[PBEsol+SOC] La2CoAlO6 (11-20) [R-3, #148], thickness t = 5.4 Å: largest on-site spin moment = 1.559 μ_B, max. abs. orbital moment on a single atom = 0.132 μ_B
[HISS] NiPbF6 (10-10) [R-3, #148], thickness t = 4.5 Å: largest on-site spin moment = 1.799 μ_B
[r2SCAN] NbVW2O10 [C2, #5] (remark: doubtful: differences from other cells or methods may come from unequal k-meshes, smearings or other settings): largest on-site spin moment = 1.355 μ_B
[LAK] CsKNa2Te2 [P4mm], neutral Na vacancy, 24-atom cell: largest on-site spin moment = 0.156 μ_B
[r²SCAN+rVV10] CuGaBr4 [I-4, #82], Te_Br defect, 1/20 substitution (remark: doubtful: the result may have an error that comes from the set-up or the analysis): largest on-site spin moment = 0.323 μ_B
[rVV10] OsCl4 [Cmmm], Sb substituting for Os, 1 in 6: largest on-site spin moment = 1.240 μ_B
[PBEsol] uranium oxysulfide (UOS) [P4/nmm, #129], (100) slab, thickness t = 7.5 Å: largest on-site spin moment = 1.725 μ_B
[PBEsol] RbCrI3 [C2/m, #12]: largest on-site spin moment = 3.719 μ_B
[optPBE-vdW] lithium manganese(III) oxide (LiMnO2) [Fddd, #70]: largest on-site spin moment = 3.435 μ_B [lab value: LiMnO2 (Pmmn): ordered moment 3.69 μB (for Mn, 11 K, neutron powder diffraction)]
[HSE06] K2RuCl4Br2 [I4/mmm, #139]: largest on-site spin moment = 1.559 μ_B
[r2SCAN] Rb2CaNiF6 [Fm-3m, #225]: largest on-site spin moment = 1.765 μ_B
[r2SCAN] Mg3BN3 [P4/mmm], Mn substituting for B, 1 in 8 (remark: doubtful: differences from other cells or methods may come from unequal k-meshes, smearings or other settings): largest on-site spin moment = 1.087 μ_B